thortveitite-type indium germanate (No. 12)
functional: DFT-PBEsol
volume: 13.0 Å³/atom
experimental value: volume = 12.73 Å³/atom (300 K, diffraction)

In2Al4As5P (P3m1)
functional: DFT-HSE06
volume: 24.2 Å³/atom

FrKMnF5 (Pmmm)
functional: DFT-PBEsol
bulk modulus: 23 GPa

rhombohedral SrGeF<sub>6</sub> (strontium hexafluorogermanate) (No. 166)
functional: PET-MAD-S 1.6 (machine-learned potential)
energy of formation: -3.35 eV/atom

tetragonal Ta<sub>2</sub>Rh<sub>3</sub> (No. 139)
functional: DFT-r2SCAN
calculated band gap: 0.00 eV

Ti2TaMoCu2 (P4mm)
functional: DFT-HSE06
calculated band gap: 0.00 eV

trigonal RbMgCrBr<sub>6</sub> (No. 149)
functional: DFT-PBEsol
largest spin moment on one atom: 2.888 μB

tetragonal NbPt<sub>2</sub>Al<sub>5</sub> (No. 139)
functional: SCAN+rVV10
energy of formation: -0.80 eV/atom

rhombohedral Y<sub>3</sub>GaO<sub>6</sub> (No. 146)
functional: MS1
remark: doubtful: it includes the strain energy of another functional's geometry
energy of formation: -3.21 eV/atom

vacancy-ordered double perovskite Rb2PtCl6 (Fm-3m)
functional: DFT-r2SCAN
static permittivity: 5.6

Hf4CN (I41md)
functional: DFT-PBEsol
remark: without LO-TO splitting
top optical phonon: 642 cm-1

rhombohedral RbTaBr<sub>6</sub> (No. 166)
functional: PET-MAD-S 1.6 (machine-learned potential)
shear modulus (Hill average): 3.54 GPa
Young's modulus (Hill average): 9.66 GPa
elastic constant C11: 13.37 GPa
elastic constant C12: 10.92 GPa
elastic constant C13: 7.88 GPa
elastic constant C33: 29.46 GPa

monoclinic Sr<sub>2</sub>Sb<sub>2</sub>O<sub>2</sub>Se<sub>3</sub> (No. 12)
functional: DFT-HSE06
volume: 24.0 Å³/atom
experimental value: Sr2Sb2O2Se3 (P21/c): volume = 24.05 Å³/atom (295 K, diffraction)

Sc4SnSe3 (Cmmm), -0.75% biaxial strain in the (010) plane
functional: r2SCAN+SOC
density of states within about 0.2 eV of the Fermi level: 0.445 states/eV per atom

triclinic Be<sub>2</sub>Ge<sub>2</sub>PSbAs<sub>2</sub> (No. 1), P1 order with 58% unlike pairs
functional: N12-SX
remark: doubtful: it includes the strain energy of another functional's geometry
energy relative to the C2 order: 29.15 meV/atom

rhombohedral Y<sub>3</sub>AlO<sub>6</sub> (No. 146)
functional: DFT-r2SCAN
remark: doubtful
hole mass (harmonic mean over directions): 2.239 m_e

hexagonal Zr<sub>3</sub>Ir<sub>2</sub>RhGa<sub>3</sub> (No. 189)
functional: PET-MAD-S 1.6 (machine-learned potential)
remark: doubtful: it relaxed to a cell whose proportions differ from the given one's by over 8%
shear modulus (Hill average): 71.10 GPa
Young's modulus (Hill average): 185.8 GPa
elastic constant C11: 264.1 GPa
elastic constant C12: 108.8 GPa
elastic constant C13: 132.0 GPa
elastic constant C33: 183.6 GPa

orthorhombic Cu<sub>2</sub>CdSnSe<sub>4</sub> (copper cadmium tin selenide) (No. 25)
functional: DFT-PBEsol
lattice constant a: 4.134 Å
lattice constant b: 8.204 Å
lattice constant c: 5.700 Å
density: 5.790 g/cm³
mean distance to the nearest neighbour: 2.437 Å
experimental value: Cu2CdSnSe4 (tetragonal, I-42m): density = 5.77 g/cm³

La2ZrSn2 (Immm)
functional: r2SCAN+D3(BJ)-ATM
volume: 30.2 Å³/atom

monoclinic Pb<sub>5</sub>Se<sub>5</sub>S (No. 12)
functional: MS-PBEl
remark: doubtful: it includes the strain energy of another functional's geometry
energy of formation: -0.32 eV/atom

monoclinic ZnPbHg<sub>6</sub>S<sub>8</sub> (No. 6)
functional: TASK
mean electron mass: 0.22 m_e

rhombohedral Pb<sub>2</sub>CdSn<sub>2</sub>S<sub>5</sub> (No. 166)
functional: PET-OMat-S (machine-learned potential)
volume: 24.9 Å³/atom

hexagonal La<sub>3</sub>TiSb<sub>5</sub> (No. 193), -1% uniaxial strain along [11-20]
functional: DFT-r2SCAN
volume: 28.0 Å³/atom

Ge9Sn (I-4)
functional: DFT-PBEsol
energy of formation: 0.01 eV/atom

SrBa4O5 (C2/m)
functional: DFT-HSE06
calculated band gap: 3.50 eV

tetragonal FeCoPd<sub>6</sub> (No. 123)
functional: DFT-r2SCAN
net moment: 0.96 μB/atom

triclinic MgCdGe<sub>2</sub>P<sub>3</sub>As (No. 1)
functional: MACE-MPA-0 (machine-learned potential)
energy of formation: -0.21 eV/atom

V2CrMo3Mn6 (I4mm)
functional: MACE-MPA-0 (machine-learned potential)
volume: 12.6 Å³/atom

rhombohedral In<sub>2</sub>Ga<sub>5</sub>N<sub>5</sub>Sb<sub>2</sub> (No. 160)
functional: DFT-HSE06
calculated band gap: 0.00 eV

tetragonal KSrBi (No. 129)
functional: DFT-PBEsol
mean electron mass: 0.15 m_e

orthorhombic K<sub>4</sub>Au<sub>2</sub>PBi (No. 38)
functional: DFT-HSE06
longest distance from K to its first shell of neighbours: 4.194 Å

V2RhCo (P4/mmm)
functional: DFT-HSE06
remark: without LO-TO splitting
top optical phonon: 313 cm-1